Task: estimate the r²SCAN result for the (001) face of Si$_{2}$B (No. 141).
Answer: vacuum work function 4.10 eV

Task: estimate the r²SCAN result for HfZr$_{5}$N$_{5}$ (hafnium zirconium nitride) (No. 12).
Answer: degree of current spin polarization (negative when minority-spin dominated) 0.00 %, lowest plasma frequency ω$_{p}$ along any direction 3.29 eV, maximum plasma frequency over all directions 4.74 eV, ρλ figure of merit 14.9 10⁻¹⁶ Ω m², best-axis ρλ product 12.6 10⁻¹⁶ Ω m² and ρλ along the worst axis 21.5 10⁻¹⁶ Ω m²

Task: estimate the Boltzmann equation in PET-MAD, on a structure that the potential relaxed and DFT didn't result for AlWO$_{4}$ (aluminum tungsten oxide) (No. 12) (temperature: 300, grain: 50).
Answer: direction-averaged κ$_{L}$ for 50 nm grains at 300 K from the phonon BTE with an MLIP 13.49 W m-1 K-1

In the lab, FeCrO3 (R-3c) shows a density of 5 g/cm³.
Q: What does r²SCAN+U give for FeCrO$_{3}$ (iron chromium oxide) (No. 33)?
A: The mass per unit volume is 4.96 g/cm3 and the energy relative to competing phases is 30 meV per atom.

Q: What does r²SCAN give for intermetallic LiIn$_{2}$Bi (No. 123)?
A: The net magnetization is 0.00 Bohr magnetons per atom.

Task: estimate the HSE06 result for Mg12Se2S21 (P3) (temperature: 300).
Answer: BTE-calculated κ$_{latt}$ in the direction of easiest heat flow at 300 K (DFT-HSE06) 1.53 W m-1 K-1, direction-averaged LTC in the isotopically pure limit at 300 K (phonon BTE at the HSE06 level) 1.47 W m-1 K-1, HSE06-BTE ratio of four-phonon to total scattering for heat-conducting modes at T = 300 K 22.9 %, κ-weighted median phonon MFP (HSE06, BTE, 300 K) 3.6 nm, a-axis lattice thermal conductivity at 300 K (BTE, HSE06) 1.41 W m-1 K-1 and phononic thermal conductivity κ$_{ph}$ parallel to the crystallographic b axis at 300 K from the BTE at the HSE06 level 1.41 W m-1 K-1

Q: What does r²SCAN give for Sb$_{5}$Te$_{4}$ (No. 164)?
A: The degree of current spin polarization (negative when minority-spin dominated) is 0.00 %, the lowest plasma frequency ω$_{p}$ along any direction is 3.66 eV, the maximum plasma frequency over all directions is 5.21 eV, the ρλ figure of merit is 18.6 10⁻¹⁶ Ω m², the best-axis ρλ product is 15.8 10⁻¹⁶ Ω m² and the ρλ along the worst axis is 28.7 10⁻¹⁶ Ω m².

Q: What does r²SCAN give for wurtzite magnesium sulfide (No. 186) (temperature: 300)?
A: The largest eigenvalue of κ$_{lat}$ (r2SCAN, phonon BTE, T = 300 K) is 42.26 W m-1 K-1, the average lattice thermal conductivity κ$_{L}$ at 300 K without isotope scattering (Boltzmann transport equation, r2SCAN) is 43.09 W m-1 K-1, the fractional four-phonon contribution to the inverse lifetime of heat-carrying phonons at 300 K from Boltzmann transport theory at the r2SCAN level is 13.6 %, the phonon mean-free-path at a normalised accumulated thermal conductivity of 0.5 at 300 K (Peierls–Boltzmann equation, r²SCAN) is 69.5 nm, the phononic thermal conductivity κ$_{ph}$ parallel to the crystallographic a axis at 300 K from the BTE at the r2SCAN level is 39.87 W m-1 K-1 and the κ$_{lat}$,b (300 K, BTE, r2SCAN) is 39.87 W m-1 K-1.

Task: estimate the perturbation theory (r²SCAN) result for MgAs$_{2}$Te$_{4}$ (No. 166) (temperature: 300, bands: hse06, carriers: electrons, doping: 19).
Answer: optical dielectric constant (AMSET input) 23.6

As measured, LiYF4 (I41/a) has a band gap of 10.3 eV (scheelite, single crystal).
Q: What does r²SCAN give for LiYF4 (I41/a)?
A: The calculated min. direct gap is 8.96 eV.

Task: estimate the r²SCAN result for Y9HgTaMo5O32 (P2).
Answer: modulus of rigidity 47 GPa and E-modulus 125 GPa

As measured, Al4C3 (R-3m) has a density of 2.99 g/cm³ (specific gravity).
Task: estimate the HSE06 result for rhombohedral Al4C3 (R-3m).
Answer: calculated min. direct gap 2.90 eV, mass per unit volume 2.99 g/cm3 and energy relative to competing phases -177 meV per atom

Task: estimate the r²SCAN result for BaIrSi$_{3}$ (barium iridium silicide) (No. 107).
Answer: net magnetization 0.00 Bohr magnetons per atom

Task: estimate the r²SCAN result for NiFe2AlTe2 (P63/mmc).
Answer: atomic volume 20.3 A^3/atom

Task: estimate the r²SCAN+rVV10 result for the (210) face of ordered In$_{0.5}$Ga$_{0.5}$ (No. 123).
Answer: surface energy 0.49 J/m2

Task: estimate the GGA-PBEsol result for La$_{2}$ZnGeC$_{6}$ (No. 187).
Answer: ΔH$_{f}$ -0.34 eV/atom

Task: estimate the r²SCAN result for CaTiPd2Bi2 (I-42d).
Answer: modulus of rigidity 37 GPa and E-modulus 98 GPa

Task: estimate the r²SCAN result for the (101) face of AgScS$_{2}$ (silver scandium sulfide) (No. 141).
Answer: ionization potential (IP) 4.93 eV

Q: What does the Bethe-Salpeter equation (on r²SCAN's bands) give for Rb$_{3}$Li$_{4}$Mg$_{4}$H$_{5}$F$_{10}$ (No. 38)?
A: The BSE-calculated electron–hole binding energy of the lowest-lying spin-singlet exciton is 1.052 eV, the energy of the lowest singlet exciton relative to the lowest triplet is 824.2 meV, the first bright exciton's oscillator strength in its most strongly absorbed polarisation is 4.1 per nm³, the first bright exciton's total oscillator strength is 1.36 per nm³, the splitting between the lowest singlet and the first non-dark singlet is 0.000 meV and the energy offset ΔE of the lowest optically bright exciton from the lowest singlet state is 0.000 meV.

Q: What does r²SCAN give for Sn16O31 (Fmm2)?
A: The atomic volume is 12.3 A^3/atom.

Q: What does r²SCAN give for intermetallic Li$_{4}$PdAu$_{3}$ (No. 229)?
A: The atomic volume is 14.3 A^3/atom.

Experimentally, MgSb2O4 (P42/mbc) has a density of 5.09 g/cm³.
Task: estimate the r²SCAN result for schafarzikite-type MgSb$_{2}$O$_{4}$.
Answer: mass per unit volume 5.11 g/cm3, energy relative to competing phases -53 meV per atom and E$_{coh}$ 4.51 eV/atom

Task: estimate the r²SCAN result for Nb$_{2}$Mo$_{3}$Ge$_{3}$ (niobium molybdenum germanide) (No. 87).
Answer: atomic volume 15.7 A^3/atom

Task: estimate the r²SCAN+rVV10 result for KSrP (P4/nmm).
Answer: orientation-averaged dn/dp -10.15 10⁻³ per GPa, highest AO figure of merit for longitudinal acoustic waves 15.18 10⁻¹⁵ s³/kg and max. Brillouin FOM (n⁷p²/ρv) 86.0 10⁻⁹ m² s/kg

Task: estimate the Meep, on r²SCAN result for NiO$_{2}$ (nickel dioxide) (No. 58).
Answer: ER of the wire-grid polarizer (WGP) at 365 nm 31.9 dB and 365 nm transmittance as a wire-grid polarizer 65 %

Q: What does GGA-PBEsol give for the (11$\bar{2}$0) face of Zn$_{2}$SiO$_{4}$ (zinc silicate) (No. 148)?
A: The surface energy is 1.01 J/m2.

Task: estimate the HSE06 with spin-orbit coupling result for ordered Bi$_{2}$Se$_{1.5}$S$_{1.5}$ (No. 26).
Answer: DOS effective mass of electrons in the n region 1.04 mₑ and calculated excess of the smallest direct bandgap over the fundamental bandgap 0.01 eV

Q: What does r²SCAN+rVV10 give for ordered Ga$_{0.125}$Al$_{0.875}$Sb (No. 216)?
A: The ΔH$_{f}$ is -0.23 eV/atom.

When Fe4N (P-43m) is measured, the volume is 10.89 Å³/atom (diffraction).
Task: estimate the r²SCAN result for γ′-tetrairon nitride.
Answer: atomic volume 10.9 A^3/atom

Measurements on MnSiO3 (clinopyroxene P21/c) find a bulk modulus of 102 GPa.
Task: estimate the r²SCAN+U result for rhodonite (MnSiO3) (P-1).
Answer: bulk modulus B$_{0}$ 102 GPa

Q: What does r²SCAN+rVV10 give for the (112) face of LiThSb$_{2}$ (lithium thorium antimonide) (No. 129)?
A: The vacuum work function is 3.68 eV.

Q: What does HSE06 give for Ba$_{3}$ZnTe$_{2}$S$_{3}$ (No. 176)?
A: The calculated E$_{g}$ is 0.88 eV.